Computed values

crystal  case  observed  theory  volume per atom [Å3/atom]
β-brass (CuZn)  at a pressure of 8 GPa  CuZn (Pm-3m) at ambient pressure: volume = 12.77 Å³/atom (diffraction)  MACE-MPA-0 (machine-learned potential)  12.2